DFT results

wurtzite boron monophosphide in P6<sub>3</sub>mc, -1.2% uniaxial strain parallel to [0001] / HSE / computed direct band gap: 3.593 eV [experimental value: BP (F-43m): smallest direct gap 4.25 eV (film, photo- and electroreflectance)]
Au1 Cu1 Ge1 Se4 Zn1 in I-4 / HSE / computed direct band gap: 0.708 eV / hole conductivity effective mass (directional harmonic mean): 0.190 m0
orthorhombic perovskite bismuth indate in Pna2<sub>1</sub>, (010)-plane biaxial strain: +1.5% / v2-sregTM / computed direct band gap: 3.333 eV
Al4 As1 In1 P4 in R3m, ε = +2% along [1-100], all other strain components zero / HSE / computed direct band gap: 2.635 eV
As7 P5 Ru3 in P1, ε = +3% along [010], all other strain components zero / HSE / computed direct band gap: 1.766 eV
3R-molybdenum(IV) telluride / evGW0@r2SCAN / computed direct band gap: 1.540 eV [experimental value: MoTe2 (P63/mmc): smallest direct gap 1.03 eV (room-temperature photoluminescence)]
Ca<sub>2</sub>SiO<sub>4</sub> (C2S) in Pbam / vdW-DF3-opt1 / computed direct band gap: 3.537 eV
alpha-silver aluminum oxide, -2.25% uniaxial strain parallel to [1-100] / SOGGA11-X / computed direct band gap: 6.238 eV